In the lab, InP (F-43m) shows a volume of 25.03 Å³/atom (diffraction). With BLYP, we obtain for B1 InP a volume of 24 Å³/atom.
With r²SCAN, we obtain for HfZrTi6Mn4 (I4/mmm) (at 10 GPa) (remark: doubtful: the average over energy may be far from the value at the Fermi level itself, and can even change the other way) a density of states within about 0.4 eV of the Fermi level of 1.059 states/eV per atom.
Calculations on ordered InSb$_{2}$O$_{4}$Br$_{0.5}$Cl$_{0.5}$ (I4/mmm) with r²SCAN yield an energy of formation of -1.5 eV/atom.
With MACE-MPA-0 (machine-learned potential), we obtain for NiVO$_{4}$ (nickel vanadium oxide) (C2/m) (under uniaxial strain of -1.5% in the [010] direction) an energy relative to the unstrained cell of 1.711 meV/atom and a uniaxial stress, positive in tension of -3.130 GPa.
Experimentally, Mo2S3 (P21/m) has a density of 5.91 g/cm³ (288 K). Calculations on Mo2S3 (P21/m) with r²SCAN yield a lattice constant a of 6.141 Å, a lattice constant b of 3.205 Å, a lattice constant c of 8.699 Å, a density of 5.729 g/cm³, a mean distance to the nearest neighbour of 2.383 Å and a β of the conventional cell of 102.8 °.
When SiO2 (amorphous) is measured, the electron mass is 0.5 m_e (film, tunnelling effective mass, thermally grown thin oxide, Fowler-Nordheim tunnelling). With GGA-PBEsol, we obtain for moganite (SiO$_{2}$) a mean electron mass of 0.50 m_e.
Calculations on Rb$_{2}$MgMnF$_{6}$ (rubidium magnesium manganese fluoride) (P4/mmm) with r²SCAN (remark: not the ground state) yield a volume of 14 Å³/atom.
Calculations on the Re-Fe compound Re$_{3}$Fe (P6$_{3}$/mmc) (in the unit cell of Mn$_{3}$Fe) with optPBE-vdW yield a density of states within about 0.2 eV of the Fermi level of 0.745 states/eV per atom.
When NpO2 (Fm-3m) is measured, the volume is 13.37 Å³/atom (diffraction). Calculations on fluorite NpO$_{2}$ with PET-OMat-S (machine-learned potential) yield a volume of 13 Å³/atom.
With PET-MAD-S 1.6 (machine-learned potential), we obtain for cesium sodium rhodium fluoride (Cs2NaRhF6) (Fm-3m) a volume of 17 Å³/atom.
With r2SCAN+D3(BJ), we obtain for As$_{2}$Te$_{5}$ (C2/m) (under biaxial strain of +2% in the (100) plane) a lattice constant a of 14.08 Å, a lattice constant b of 4.090 Å, a lattice constant c of 9.663 Å, a density of 5.818 g/cm³, a mean distance to the nearest neighbour of 2.735 Å and a shortest distance from Te to its first shell of neighbours of 2.687 Å.
When MnGe (cubic B20, P213) is measured, the bulk modulus is 106 GPa (powder, neutron diffraction under pressure). With GGA-PBEsol, we obtain for MnGe (manganese germanide) (P6/mmm) a bulk modulus of 140 GPa.